Computed values

Al2NP [R3m] | DFT (PBEsol) | formation energy from the elements: -0.7 eV per atom
Ba2ZrTiO6 [P4/mmm, #123] | SevenNet-l3i5 (machine-learned potential) | formation energy from the elements: -3.1 eV per atom
Hf2CN [P-3m1, #164] | DFT (PBEsol) | formation energy from the elements: -1.3 eV per atom
α-trisilicon tetranitride | DFT (PBEsol) | formation energy from the elements: -1.2 eV per atom; vs lab value: formation enthalpy -828.7 kJ/mol (powder, 298.15 K, fluorine combustion calorimetry)
Tl3SbS4 [I-43m, #217] | DFT (PBE) | formation energy from the elements: -0.3 eV per atom
shandite-type Co3Sn2S2 | SevenNet-l3i5 (machine-learned potential) | formation energy from the elements: -0.4 eV per atom
MgZnGe2O6 [R3, #146] | DFT (PBEsol) | formation energy from the elements: -2.0 eV per atom
NbPSe [Immm] | PET-MAD-S 1.6 (machine-learned potential) | formation energy from the elements: -0.8 eV per atom